Simulation summary

Formula	Symmetry	Case	Functional	Remark	Result	measured
In5 La1 Rh6	Cmmm, No. 65	(010) slab, 6.8 Å film	r2SCAN	-	work function 4.46 eV	-
As1 Ga1 In5 P5	Pmm2, No. 25	Vac_P× defect (site 1 of 5), 24-atom cell, from the pure elements	r2SCAN	-	formation energy 2.67 eV	-
Au2 Ga1 La2	P4/mbm, No. 127	-	PET-MAD-S 1.6 (machine-learned potential)	-	lowest optical phonon at the zone centre (negative if imaginary) 27.74 cm⁻¹	-
At1 La1 Ni1 O6	P312, No. 149	Zr_La defect, 1 in 6	r2SCAN	-	substitution energy -0.23 eV	-
K3ZnF6	I4/m	neutral F interstitial, 30-atom cell	PBEsol	-	density of states within about 0.4 eV of the Fermi level 0.567 states/eV per atom	-
ScHfIrCo	F-43m	(110) surface, 9.0 Å film	HSE06	-	work function 4.14 eV	-
Nb1 Ni1 Rh1	Amm2, No. 38	(100) slab, 17.3 Å film	r2SCAN	-	mean distance to the nearest neighbour 2.584 Å; distance between the film's outermost nuclei 15.51 Å; shortest distance between two atoms 2.518 Å	-
In3Ga5P2As6	P1	Mg substituting for In (site 3 of 3), 1 in 6	HSE06	-	calculated widest gap near the Fermi level 0.763 eV; calculated gap between filled and empty levels 0.000 eV	-
Ge1 Hf2 O8 Ti1	Cmmm, No. 65	In_Ge defect, 1 in 4	PBEsol	-	substitution energy 1.68 eV	-
Ba3Hf3AsP5	Cm	-	r2SCAN	-	mean distance from As to its 3 nearest neighbours 2.766 Å; mean distance from P to its 3 nearest neighbours 2.686 Å	-
Ag1 Cs4 Cu3 O4	Fmm2, No. 42	-	HSE06	-	elastic Debye temperature 152.3 K	-
H1 Nb1 Po2	R3m, No. 160	freestanding sheet, 1 layer	r2SCAN+rVV10+SOC	-	calculated band gap 0.93 eV	-
Ag4 In1 Sr2 Zn3	P-4m2, No. 115	Zn_Ag× defect (site 2 of 3), 30-atom cell, from the pure elements	SevenNet-l3i5 (machine-learned potential)	-	formation energy 0.03 eV	-
YLuCu2C2	Fmmm	-	r2SCAN+SOC	-	energy of mixing from YCuC and LuCuC in the P42/mmc structure 3.730 meV/atom	-
Ta	Im-3m	-	HSE06	-	volume 18.1 Å³/atom	volume = 18.01 Å³/atom (diffraction)
2H delafossite AgAlO2	-	Ru_Al defect, 1 in 8	r2SCAN	-	calculated widest gap near the Fermi level 0.295 eV; calculated gap between filled and empty levels 0.295 eV	undoped AgAlO2 (orthorhombic β, Pna21): band gap = 2.95 eV
Au2 O3	Fdd2, No. 43	-	PBEsol	-	electron effective mass 0.92 m_e	-
Mo1 Re1 Se6 Ta1	Cm, No. 8	freestanding sheet, 3 layers	r2SCAN+rVV10	doubtful	electron affinity 4.32 eV	-
Be2 Ge1 P4 Sn1	I-4, No. 82	-	HSE06	-	calculated widest gap near the Fermi level 1.657 eV; calculated gap between filled and empty levels 1.657 eV	-
Ag1 Cd2 Cu3 S4 Si2 Te4	C2, No. 5	-	HSE06	-	mean distance from Cu to its 4 nearest neighbours 2.487 Å; mean distance from Ag to its 4 nearest neighbours 2.646 Å	-
La4Ga2Al	R-3m	-	SevenNet-l3i5 (machine-learned potential)	-	shear modulus (Hill average) 10.41 GPa; Young's modulus (Hill average) 28.51 GPa; elastic constant C11 58.71 GPa; elastic constant C12 39.57 GPa; elastic constant C13 18.02 GPa; elastic constant C33 61.26 GPa	-
IrRhNi2	I-4m2	Pt substituting for Ir, 1 in 9	r2SCAN	-	density of states within about 0.4 eV of the Fermi level 1.316 states/eV per atom	-
Hf1 S8 Zr3	R-3m, No. 166	-	rev-vdW-DF2	-	volume 22.9 Å³/atom	-
Mg1 Pt2 Y1	P4/mmm, No. 123	(110) slab, 7.3 Å film	HSE12+SOC	-	calculated band gap 0.00 eV	-